DFT results

[rVV10] YFCl₂ in P6₃/mmc: heat of formation = -3.10 eV/atom
[vdW-DF-cx] ordered Hg₀.₃₇₅Cd₀.₆₂₅S in R3m: theoretical smallest direct gap = 0.438 eV
[HSE06] BaPb₂ in P-3m1 (remark: without LO-TO splitting): ω_max(Γ) = 108 cm^-1
[HISS+SOC] ordered SrSe₀.₂₅S₀.₇₅ in Cmmm: direction-averaged hole mass m_h (harmonic mean) = 0.566 m0, VRH shear modulus G = 34.36 GPa, E_VRH = 84.37 GPa, highest phonon frequency at q = 0 for the cell used in the calculation = 242.6 cm^-1, Poisson's ratio (Voigt–Reuss–Hill average) = 0.228, polycrystalline longitudinal sound velocity = 5.012 km/s
[PET-OMat-S (machine-learned potential)] KRbLaYTe₄ in P2/m, under biaxial strain of -1.6% in the (001) plane (remark: without LO-TO splitting): ω_max(Γ) = 163 cm^-1
[PBEsol] BaCa₂PBi in P4mm (remark: without LO-TO splitting): ω_max(Γ) = 323 cm^-1
[mBEEF] Mg4TeSe3 in Pm-3m, -1% biaxial strain in the (111) plane: V/N = 21.5 Å³ per atom
[MACE-MPA-0 (machine-learned potential)] half-Heusler TiPtGe in F-43m: V/N = 18.0 Å³ per atom
[HSE06+D3] PtSe₂O₈ in C2/m: V/N = 15.0 Å³ per atom
[HSE06+D3(BJ)] VSnSSe₃ in Cm, in the unit cell of ZrSnSSe₃: max. atomic spin moment m_s = 1.284 μB
[HSE06] GdAuF₆ in R-3 (remark: doubtful: the cells may be in different spin or electronic states, so their differences needn't come from the stated change): minimum optical phonon frequency ω_min at the Γ point (imaginary modes negative) = 49.26 cm^-1
[r²SCAN] Sc₂GeSe in R-3m, [0001], [1-100] shear strain component = +2.25%: minimum optical phonon frequency ω_min at the Γ point (imaginary modes negative) = 139.8 cm^-1
[r²SCAN] LiMoCl₆ in R-3 (remark: without LO-TO splitting): ω_max(Γ) = 361 cm^-1
[r²SCAN] Hf4IrAu in P4/mmm, +1% uniaxial strain along [001]: V/N = 19.6 Å³ per atom
[HSE06] Na₂AuCoO₄ in Cm: largest Na–ligand distance in the first coordination shell = 2.621 Å
[HSE06+BSE] Al4GeO8 in C2/m, +2% uniaxial strain along [100]: binding energy E_bind of the lowest momentum-direct exciton = 0.755 eV, n at 589 nm including e–h interaction = 1.776
[HSE06] HgZnSSe in P6₃mc: heat of formation = -0.58 eV/atom
[PBEsol] Au₅Ag in Cmmm, +1% axial strain in the [010] direction: V/N = 17.0 Å³ per atom
[LDA] SrNiSnN in P4/nmm (remark: doubtful): mean density of states in a window of roughly ±0.2 eV centred on E_F = 0.273 states/eV per atom
[PBEsol] L12 CoPt₃, [110], [001] shear strain component = +3.6%: mean density of states in a window of roughly ±0.2 eV centred on E_F = 1.370 states/eV per atom, Fermi velocity averaged over the Fermi surface = 3.205 10⁵ m/s, spin polarisation in the vicinity of the Fermi level = -39.99 %, max. atomic spin moment m_s = 1.938 μB, strain energy = 7.656 meV atom⁻¹, tangential stress = 4.834 GPa; vs observed: unstrained CoPt3 (Pm-3m): ordered moment = 1.64 μB (for Co, polarized neutron diffraction)
[AM05] HfCuAg in I4mm: mean density of states in a window of roughly ±0.2 eV centred on E_F = 0.559 states/eV per atom, Fermi velocity averaged over the Fermi surface = 2.663 10⁵ m/s
[r²SCAN] InGa₂N₂As in Imm2: mean density of states in a window of roughly ±0.4 eV centred on E_F = 0.099 states/eV per atom
[PBEsol] BaSrCaS₃ in C2/m (remark: doubtful): average electron effective mass = 0.42 m0
[PET-OMat-S+D3(BJ) (machine-learned potential)] RbAgZnS2 in C2/c: minimum optical phonon frequency ω_min at the Γ point (imaginary modes negative) = 37.04 cm^-1